r2SCAN+U run on FeInTeO6 (P42nm), at 300 K finished: phononic part of the thermal conductivity for heat flow along the crystallographic a axis = 14 W/(m·K), phonon thermal conductivity along b = 14 W/(m·K), lattice thermal conductivity κl in the c direction = 14 W/(m·K)
r²SCAN run on alpha-AlHO2, at 300 K finished: phononic part of the thermal conductivity for heat flow along the crystallographic a axis = 21 W/(m·K), phonon thermal conductivity along b = 44 W/(m·K), lattice thermal conductivity κl in the c direction = 22 W/(m·K) [experimental value: AlHO2 (Pmn21): thermal conductivity 10.9 W/(m K) (polycrystal, 295 K, time-domain thermoreflectance)]